Computed values

[HSE06] Ca₂ScAgTe₄ (P2/m): theoretical largest gap near EF = 0.885 eV, theoretical E_gap (HOMO-LUMO) = 0.885 eV
[PBEsol+U] NaFeGe₂O₆ (C2/c) (remark: not the ground state): maximum local spin moment = 4.318 μB [lab value: ordered moment 2.55 μB (monoclinic pyroxene, for Fe, 1.6 K, incommensurate helical model, not yet saturated, neutron powder diffraction)]
[PET-OMat-S (machine-learned potential)] ordered Ti₂Ge₀.₅Si₀.₅ (P4/mcc), neutral Ge monovacancy, 24-atom supercell, elemental reference states: E_form = 2.53 eV
[HSEsol] magnesium sulfate (MgSO₄) (I4̄), (100) face, 10.4 Å thick film: ionisation energy = 9.50 eV
[GGA-PBEsol] KNaPdSe₂ (Cmc2₁), (110) face, 14.3 Å thick film: ⟨dNN⟩ = 2.688 Å, film thickness (nucleus to nucleus) = 13.41 Å, minimum atomic pair distance r_min = 2.359 Å
[r²SCAN+rVV10] FeSnPb2O6 (R3): magnetic moment per atom = 0.40 μB per atom
[HSE06] Ca₂Au₃Sn₂ (C2/m), neutral antisite Ca on the Sn sublattice (13-fold site), 42-atom supercell, elemental reference states (remark: doubtful: it includes the strain energy of another functional's geometry): E_form = -0.28 eV
[r²SCAN+rVV10] K4ThO4 (C2/m), neutral O interstitial, 27-atom cell, from the pure elements: E_form = -0.32 eV
[r²SCAN+rVV10+SOC] WAlO4 (Cmmm), K substituting for W, 1 in 4: average DOS within approximately ±0.4 eV of the Fermi level = 0.056 states/eV per atom
[r²SCAN-L] TiRuRhAl (F4̄3m) (remark: doubtful: it includes the strain energy of another functional's geometry): enthalpy of formation = -0.98 eV per atom
[GGA-PBEsol] Cd₂Sn₂P₃Sb (C2), Si at the P position (site 2 of 2), sublattice concentration 1/12: ΔE_sub = 1.15 eV
[LDA] FeSi2 (P4/mmm), (001) surface, 15.3 Å film: E_vac − EF = 5.65 eV [lab value: FeSi2 (Cmce): work function 4.7 eV (film, ultraviolet photoelectron spectroscopy)]